Computed values

HSE06 run on AuZn2Al (I-4m2) (remark: without LO-TO splitting) finished: top zone-centre optical mode = 218 cm-1
PBEsol+D3(BJ) run on Te (P3121), -1% uniaxial strain along [0001] (remark: doubtful: it relaxed to a cell whose proportions differ from the given one's by over 8%; without LO-TO splitting) finished: top zone-centre optical mode = 124 cm-1 [expt.: unstrained Te (P3221): highest zone-centre phonon = 141 cm⁻¹ (Raman at room temperature)]
r2SCAN run on AlInGa2S4Se2 (P1), +1.6% uniaxial strain along [010] (remark: without LO-TO splitting) finished: top zone-centre optical mode = 430 cm-1
r2SCAN run on ScAgZn2 (Fm-3m) (remark: without LO-TO splitting) finished: top zone-centre optical mode = 248 cm-1